{"compound": "V3TlO8", "space_group": "P21/m", "method": "HSE", "calculated least direct gap [eV]": 3.35, "density [g/cm³]": 4.60, "energy above competing phases [meV/atom]": 4}
{"compound": "Ga2Mg2Te5", "space_group": "P-3m1", "method": "HSE06+D3", "calculated least direct gap [eV]": 0.97, "calculated band gap with spin-orbit coupling [eV]": 0.59, "density [g/cm³]": 5.42, "energy above competing phases [meV/atom]": 20}
{"compound": "Ca2CrWO6", "space_group": "P21/c", "method": "r²SCAN+U", "calculated least direct gap [eV]": 1.00}
{"compound": "orthorhombic GaLuO3", "method": "r²SCAN+U", "calculated least direct gap [eV]": 4.71}
{"compound": "double perovskite MoZnBa2O6", "method": "HSE", "calculated least direct gap [eV]": 3.68, "calculated band gap with spin-orbit coupling [eV]": 3.62}
{"compound": "ordered AlAs0.25P0.75", "space_group": "Amm2", "method": "HSE", "calculated least direct gap [eV]": 2.11, "calculated band gap with spin-orbit coupling [eV]": 1.96}
{"compound": "ScV2O6", "space_group": "C2/m", "method": "r²SCAN+U", "calculated least direct gap [eV]": 1.02}
{"compound": "ordered Mg0.5Zn0.5O", "space_group": "P3m1", "method": "HSE", "calculated least direct gap [eV]": 3.54, "expt.": "Mg0.5Zn0.5O (alloy, P63mc): band gap = 4.5 eV (film)"}
{"compound": "scheelite-type thorium orthogermanate", "method": "HSE", "calculated least direct gap [eV]": 6.12}
{"compound": "BiAsO4", "space_group": "P21/c", "method": "HSE", "calculated least direct gap [eV]": 4.95, "calculated band gap with spin-orbit coupling [eV]": 4.31}
{"compound": "cubic strontium titanium trioxide", "space_group": "Pm-3m", "method": "r²SCANh", "calculated least direct gap [eV]": 3.47, "calculated band gap with spin-orbit coupling [eV]": 3.09, "density [g/cm³]": 5.15, "expt.": "smallest direct gap = 3.75 eV (cubic perovskite), band gap = 3.2 eV (bulk), density = 5.13 g/cm³ (synthetic)"}
{"compound": "ScAlO3 perovskite", "space_group": "Pnma", "method": "HSE", "calculated least direct gap [eV]": 6.77, "density [g/cm³]": 4.31, "energy above competing phases [meV/atom]": 26, "expt.": "density = 4.28 g/cm³ (perovskite)"}
{"compound": "Nb2Sn2O7", "space_group": "P-1", "system": "NM calculation", "method": "r²SCANh", "calculated least direct gap [eV]": 3.08, "density [g/cm³]": 5.44}
{"compound": "BaGeSi3O9", "space_group": "P-6c2", "method": "HSE", "calculated least direct gap [eV]": 6.29}
{"compound": "MgCs2Cl4", "space_group": "I4/mmm", "method": "PBE0", "calculated least direct gap [eV]": 7.10, "density [g/cm³]": 3.23, "energy above competing phases [meV/atom]": 4}
{"compound": "PbGe3Se4", "space_group": "R3m", "method": "HSE", "calculated least direct gap [eV]": 0.91}
{"compound": "Ge2As2Te5", "space_group": "P-3m1", "method": "HSE06+D3", "calculated least direct gap [eV]": 0.21, "calculated band gap with spin-orbit coupling [eV]": 0.00, "density [g/cm³]": 6.77, "energy above competing phases [meV/atom]": 14, "expt.": "density = 6.3 g/cm³ (trigonal, X-ray density)"}
{"compound": "Bi2CaO4", "space_group": "C2/m", "method": "HSE", "calculated least direct gap [eV]": 3.92}
{"compound": "SrGa4O7", "space_group": "C2/c", "method": "HSE", "calculated least direct gap [eV]": 4.41}
{"compound": "CsRb2SiF7", "space_group": "P4/mbm", "method": "HSE", "calculated least direct gap [eV]": 7.80}
{"compound": "InMgCuTe3", "space_group": "I-42d", "method": "HSE", "calculated least direct gap [eV]": 1.52, "calculated band gap with spin-orbit coupling [eV]": 1.28, "density [g/cm³]": 5.13, "energy above competing phases [meV/atom]": 11}
{"compound": "BaPbSi2O6", "space_group": "Cmcm", "method": "HSE", "calculated least direct gap [eV]": 5.64}
{"compound": "orthorhombic perovskite lanthanum scandium oxide", "method": "HSE", "calculated least direct gap [eV]": 5.86, "calculated band gap with spin-orbit coupling [eV]": 5.84, "expt.": "band gap = 6.0 eV (onset of optical conductivity)"}
{"compound": "SnZr2HfO8", "space_group": "P2", "method": "HSE", "calculated least direct gap [eV]": 5.38}
{"compound": "molybdenum sulfoselenide (MoSeS)", "space_group": "Pnma", "method": "HSE", "calculated least direct gap [eV]": 1.91, "calculated band gap with spin-orbit coupling [eV]": 1.47, "expt.": "MoSeS (Janus 1H monolayer, P3m1): optical gap = 1.75 eV (monolayer, 77 K, photoluminescence)"}
{"compound": "Bi2SrO6", "space_group": "P-31m", "method": "HSEsol", "calculated least direct gap [eV]": 3.14, "density [g/cm³]": 7.16, "energy above competing phases [meV/atom]": 26}
{"compound": "ordered Hg0.5Zn0.5Se", "space_group": "I-42d", "method": "r²SCAN", "calculated least direct gap [eV]": 0.44}
{"compound": "Rh2CaO4", "space_group": "Pnma", "method": "HSE", "calculated least direct gap [eV]": 2.77, "calculated band gap with spin-orbit coupling [eV]": 2.76}
{"compound": "Sc2O2(TeO3)", "space_group": "P21/c", "method": "HSE", "calculated least direct gap [eV]": 5.08, "calculated band gap with spin-orbit coupling [eV]": 4.92}
{"compound": "Y2Be2GeO7", "space_group": "P-421m", "method": "HSE", "calculated least direct gap [eV]": 6.41, "calculated band gap with spin-orbit coupling [eV]": 6.39}
{"compound": "HgCu2SiTe2Se2", "space_group": "C2", "method": "HSE06+D3", "calculated least direct gap [eV]": 0.98, "calculated band gap with spin-orbit coupling [eV]": 0.87, "density [g/cm³]": 6.61, "energy above competing phases [meV/atom]": 21}
{"compound": "CuLuSrS3", "space_group": "Cmcm", "method": "r²SCAN", "calculated least direct gap [eV]": 1.73}